Calculated properties

## CsCl-type LiHg (space group #221)
PBEsol results
volume: 17 Å³ per atom
expt.: volume = 17.76 Å³/atom (diffraction)

## orthorhombic PtSi (space group Pnma)
MACE-MPA-0 (machine-learned potential) results
volume: 15 Å³ per atom
expt.: volume = 14.79 Å³/atom (diffraction)

## Ge1 N4 O2 Si3 (space group #1)
PBEsol results
volume: 12 Å³ per atom

## Bi1 O8 Si2 Ta1 (space group #119)
MACE-MPA-0 (machine-learned potential) results
volume: 12 Å³ per atom

## ordered Al0.5In0.5N (space group #8)
PET-OMAD-S (machine-learned potential) results
volume: 13 Å³ per atom

## Al5 Ga1 N6 (space group #157)
PET-OMat-S (machine-learned potential) results
volume: 11 Å³ per atom

## C1 Ge3 Si2 (space group #44)
LDA results
volume: 17 Å³ per atom

## body-centered cubic V
PBEsol results
volume: 13 Å³ per atom
expt.: volume = 13.85 Å³/atom (diffraction)

## zinc-blende CdS (space group F-43m)
PET-MAD-S 1.6 (machine-learned potential) results
volume: 25 Å³ per atom
expt.: volume = 24.81 Å³/atom (diffraction)

## Cd5 S6 Zn1 (space group #157)
PBEsol results
volume: 24 Å³ per atom

## Al1 N1 (space group #187)
LDA results
remark: doubtful: it relaxed to a cell whose proportions differ from the given one's by over 8%
volume: 11 Å³ per atom
expt.: Al1 N1 (P63mc): volume = 10.43 Å³/atom (diffraction)

## Al1 O3 Ti1 (space group #161)
MACE-MPA-0 (machine-learned potential) results
volume: 10 Å³ per atom

## Ag1 In4 Ni1 (space group #97)
MACE-MPA-0 (machine-learned potential) results
volume: 21 Å³ per atom

## Ba1 Cu1 Ga1 P2 (space group #119)
PBE results
volume: 21 Å³ per atom

## Al1 Rh1 Th1 (space group #189)
PET-MAD-S 1.6 (machine-learned potential) results
volume: 21 Å³ per atom

## rock-salt MgSe (space group Fm-3m)
PBEsol results
volume: 20 Å³ per atom